ZrSn2Se6 in P21/m | r2SCAN+rVV10 | total magnetic moment per atom: 0.00 μB/atom
orthorhombic AgAlO2 | r²SCAN | atomic volume: 12.7 A^3/atom [experiment: volume 12.73 Å³/atom (diffraction)]